{"formula": "BiLaHI2", "sg": "R-3m", "xc": "r2SCAN", "volume [Å³ per atom]": 33.9}
{"formula": "In2MgCa", "sg": "Fm-3m", "xc": "HSE06", "volume [Å³ per atom]": 25.6}
{"formula": "CaMgGe", "sg": "Pnma", "xc": "r2SCAN", "volume [Å³ per atom]": 23.1}
{"formula": "BiTeBr", "sg": "P3m1", "xc": "r2SCAN+D4", "volume [Å³ per atom]": 35.6}
{"formula": "Zr3Fe8In", "sg": "P-4m2", "xc": "r2SCAN", "volume [Å³ per atom]": 14.7}
{"formula": "Pd2SrH3", "sg": "Immm", "xc": "PBEsol", "volume [Å³ per atom]": 11.6}
{"formula": "KCl3", "sg": "Pnnm", "xc": "r2SCAN+rVV10", "volume [Å³ per atom]": 28.1}
{"formula": "SrBrO4Cl", "sg": "Cm", "xc": "r2SCAN", "volume [Å³ per atom]": 17.0}
{"formula": "K3BiF6", "sg": "Fm-3m", "xc": "HSE06", "volume [Å³ per atom]": 21.5}
{"formula": "HfRb3SbS2", "sg": "Cm", "xc": "PBE", "volume [Å³ per atom]": 36.4}
{"formula": "InCdYCa", "sg": "F-43m", "xc": "PBEsol", "volume [Å³ per atom]": 26.0}
{"formula": "SiOS", "sg": "I212121", "xc": "r2SCAN", "volume [Å³ per atom]": 18.5}
{"formula": "In2CoHf6", "sg": "P-62m", "xc": "r2SCAN", "volume [Å³ per atom]": 20.8}
{"formula": "WO2Cl2", "sg": "Pmn21", "xc": "r2SCAN", "volume [Å³ per atom]": 21.6}
{"formula": "Bi2Se3", "sg": "Pnnm", "xc": "r2SCAN", "volume [Å³ per atom]": 31.6, "observed": "Bi2Se3 (R-3m): volume = 28.38 Å³/atom (diffraction)"}
{"formula": "KCsCl2F4", "sg": "R-3m", "xc": "HSE06", "volume [Å³ per atom]": 27.3}
{"formula": "Zn2Pd3Ba", "sg": "P6/mmm", "xc": "PBEsol", "volume [Å³ per atom]": 18.4}
{"formula": "NiVSb", "sg": "P63/mmc", "xc": "r2SCAN", "volume [Å³ per atom]": 15.2}
{"formula": "Tl2Pt", "sg": "I4/mcm", "xc": "PBEsol", "volume [Å³ per atom]": 21.8, "observed": "volume = 21.58 Å³/atom (diffraction)"}
{"formula": "ZnSe2O5", "sg": "Pbcn", "xc": "r2SCAN", "volume [Å³ per atom]": 13.4}
{"formula": "BaLiBr3", "sg": "Ama2", "xc": "r2SCAN+rVV10", "volume [Å³ per atom]": 28.8}
{"formula": "Ga4Au5Sb3", "sg": "R-3m", "xc": "PBEsol", "volume [Å³ per atom]": 21.1}
{"formula": "Ga2CaGeO6", "sg": "P21/c", "xc": "r2SCAN", "volume [Å³ per atom]": 11.6}
{"formula": "MgIrSn", "sg": "F-43m", "xc": "r2SCAN", "volume [Å³ per atom]": 20.2}